| formula | symmetry | experimental value | theory | remark | calculated band gap [eV] |
|---|---|---|---|---|---|
| LaNbO4 | I41/amd | LaNbO4 (C2/c): optical gap = 4.35 eV (from a fit that allows for excitons, at an unstated temperature, by diffuse reflectance, on a powder) | hybrid DFT (HSE06) | - | 5.74 |
| cubic perovskite BaSiO3 | - | - | hybrid DFT (HSE06) | - | 3.26 |
| Nd8Ti8O19Se9 | P4/mmm | - | hybrid DFT (HSE06) | 4f levels left out | 1.28 |
| CsMgVO4 | R3 | - | hybrid DFT (HSE06) | - | 5.48 |
| TlNbTe2 | R3m | - | vdW-DF3-opt2 | - | 0.00 |
| γ-MnO2 | C2/m | MnO2 (β, P42/mnm): band gap = 0.26 eV | hybrid DFT (HSE06) | - | 2.39 |
| zavaritskite (BiOF) | - | optical gap = 3.67 eV (from a Tauc plot for an indirect gap, at an unstated temperature, by diffuse reflectance, on a powder) | evGW0 | - | 4.90 |
| PdSO4 | C2/c | - | hybrid DFT (HSE06) | - | 3.16 |
| GeCN2 | P2/c | - | hybrid DFT (HSE06) | - | 2.61 |
| Rb2Sn2O3 | R-3m | - | DD-r2SCANH with spin-orbit coupling | - | 2.23 |
| Tl2Se2S | Cmc21 | - | HSE06 with spin-orbit coupling | - | 0.74 |
| Ca3Y6Cu5Si5 | Amm2 | - | DFT (r2SCAN) | - | 0.00 |
| CsNaSn2P2 | P-3m1 | - | optB88-vdW | - | 0.00 |
| Na3Ba5Ir | I4mm | - | DFT (PBEsol) | - | 0.00 |
| Mg2TiSiO6 | R-3 | - | hybrid DFT (HSE06) | - | 5.41 |
| PbPtF6 | R-3m | - | hybrid DFT (HSE06) | - | 3.81 |
| GaSbO4 | P21/c | - | hybrid DFT (HSE06) | - | 3.16 |
| PBr3 | R-3 | - | hybrid DFT (HSE06) | - | 3.94 |
| RbZn4As3 | R-3m | RbZn4As3 (P4/mmm): band gap = 0.58 eV (polycrystal, Arrhenius fit of intrinsic resistivity above 595 K) | r2SCAN+rVV10 | - | 0.27 |
| SnICl | P21/m | - | rev-vdW-DF2 | - | 2.39 |
| Mn2FeNiCu | Cmmm | - | DFT (r2SCAN) | - | 0.00 |
| LiSb5S8 | P-1 | - | hybrid DFT (HSE06) | - | 1.82 |
| KCu2Se2 | I4/mmm | - | r2SCAN+rVV10 | - | 0.00 |
| epsilon1-Cu3Ge | Pmmn | - | DFT (PBE) | - | 0.00 |
| ordered LiI0.5Cl0.5 | P3m1 | - | hybrid DFT (HSE06) | - | 5.01 |
| Sr2Y5As4 | P-3m1 | - | DFT (PBEsol) | - | 0.00 |
| Al2TeS4 | C2/m | - | hybrid DFT (HSE06) | - | 2.27 |
| Os3Sn7 | Im-3m | - | DFT (r2SCAN) | - | 0.00 |
| CaBO2(OH) | P21 | - | hybrid DFT (HSE06) | - | 6.40 |
| Cs2HfF6 | Fm-3m | - | PBE0 | - | 9.98 |
| PdPtSe2 | Pmmm | - | DFT (r2SCAN) | - | 0.00 |
| Y3ScGe3 | R3c | - | DFT (r2SCAN) | - | 0.00 |